At the GGA-PBE level, NbW2Mo (space group Pm) shows a mean atomic volume of 16 Å^3/atom.
At the PBE+D3(BJ) level, Bi₂Te₂S (space group R3m, rhombohedral) shows a mean atomic volume of 31 Å^3/atom. When Bi2Te2S (R-3m) is measured, the volume is 32.29 Å³/atom (diffraction).
At the GGA-PBE level, Be₅Pd (space group F-43m, cubic) shows a mean atomic volume of 9 Å^3/atom.
According to GGA-PBE, TbV₂Ir₃ (space group Imma, orthorhombic) has a mean atomic volume of 17 Å^3/atom.
At the GFN1-xTB (tight binding) level, wurtzite Si₀.₅Ge₀.₅ (space group P6₃mc, hexagonal) shows a mean atomic volume of 23 Å^3/atom.
At the MACE-MPA-0 (machine-learned potential) level, CdHg2S3 (space group P3m1) shows a mean atomic volume of 27 Å^3/atom.
At the PET-OMat-S (machine-learned potential) level, ordered Zr₀.₅Ti₀.₅Si (space group Pmmm, orthorhombic) shows a mean atomic volume of 16 Å^3/atom.
According to r2SCAN meta-GGA, ordered NaTa₀.₅Nb₀.₅O₃ (space group R3, rhombohedral) has a mean atomic volume of 13 Å^3/atom.
According to PBE+D3(BJ), TaMoS₄ (space group Pm, monoclinic) has a mean atomic volume of 18 Å^3/atom.
At the GGA-PBE level, ordered In₀.₅Ga₀.₂₅Al₀.₂₅P (space group R3m, rhombohedral) shows a mean atomic volume of 24 Å^3/atom.
At the r2SCAN meta-GGA level, hafnium monophosphide (space group Fm-3m, cubic) shows a mean atomic volume of 18 Å^3/atom.
According to GGA-PBEsol, tetragonal SnTiO₃ has a mean atomic volume of 13 Å^3/atom.
According to PBEsol+D3, CdHgSTe (space group R3m) has a mean atomic volume of 28 Å^3/atom.
According to CHGNet 0.3.0 (machine-learned potential), La₂YLuO₆ (space group P3m1, trigonal) (+0.5% [11-20] uniaxial strain) has a mean atomic volume of 15 Å^3/atom.
At the GGA-PBEsol level, Fe5Co6Pt2Ni (space group P4mm) (-1.5% uniaxial strain along [110]) shows a mean atomic volume of 11 Å^3/atom.
According to MACE-MPA-0 (machine-learned potential), ZrTa2VN4 (space group Cmmm) (at 3 GPa) has a mean atomic volume of 10 Å^3/atom.
According to rigid-ion Morse (force field), dicalcium germanate (space group P2₁/c, monoclinic) has a mean atomic volume of 14 Å^3/atom. In the lab, Ca2GeO4 (Pnma) shows a volume of 14.46 Å³/atom (295 K, diffraction).
According to r²SCAN+rVV10, ordered WS₁.₅Se₀.₅ (space group P3m1, trigonal) has a mean atomic volume of 19 Å^3/atom.
According to DFT-LDA, In4ScAlN6 (space group P3m1) (at 10 GPa) has a mean atomic volume of 13 Å^3/atom.
At the GGA-PBEsol level, HfRuVN₃ (space group I4mm, tetragonal) shows a mean atomic volume of 10 Å^3/atom.
According to PET-OMat-S (machine-learned potential), TiMoAl (space group P3m1, trigonal) has a mean atomic volume of 16 Å^3/atom.
At the PET-OMat-S (machine-learned potential) level, BeAu (space group Pm-3m, cubic) shows a mean atomic volume of 13 Å^3/atom. As measured, BeAu (P213) has a volume of 12.71 Å³/atom (diffraction).
According to rev-vdW-DF2, ordered In₀.₅Al₀.₅N (space group R-3m, rhombohedral) has a mean atomic volume of 11 Å^3/atom.
At the revPBE level, copper shows a mean atomic volume of 12 Å^3/atom. When Cu (Fm-3m) is measured, the volume is 11.83 Å³/atom (diffraction).